First-principles data

optPBE-vdW predicts that tetragonal ZnNiPd6 (space group P4/mmm) has an average volume per atom of 14.8 Å^3/atom. BEEF-vdW gives tetragonal Sr2Cu2BiSb (space group P-4m2) an average volume per atom of 28.0 Å^3/atom. DFT (PBEsol) predicts that hexagonal HfN (space group P-62m) (biaxial ε_∥ = +1.5%, (0001) plane) has an average volume per atom of 12.8 Å^3/atom. In the lab, unstrained HfN (Fm-3m) shows a volume of 11.53 Å³/atom (diffraction). TM gives cubic VCo3 (space group Pm-3m) (biaxial ε_∥ = +0.8%, (001) plane) an average volume per atom of 10.6 Å^3/atom. Experiment gives unstrained VCo3 (P6/mmm) a volume of 11.21 Å³/atom (diffraction). DFT (r2SCAN) predicts that Ca2V3O8 (space group C2/m) (-1.5% biaxial strain in the (001) plane) has an average volume per atom of 11.7 Å^3/atom. DFT (PBEsol) gives Co3AgCu3 (space group Imm2) an average volume per atom of 11.7 Å^3/atom. DFT (r2SCAN) gives orthorhombic Ta6HfRu (space group Pmmm) an average volume per atom of 17.8 Å^3/atom. DFT (LDA) predicts that tetragonal Fe5CoRh2 (space group I4/mmm) (biaxial ε_∥ = -2.25%, (001) plane) has an average volume per atom of 11.5 Å^3/atom.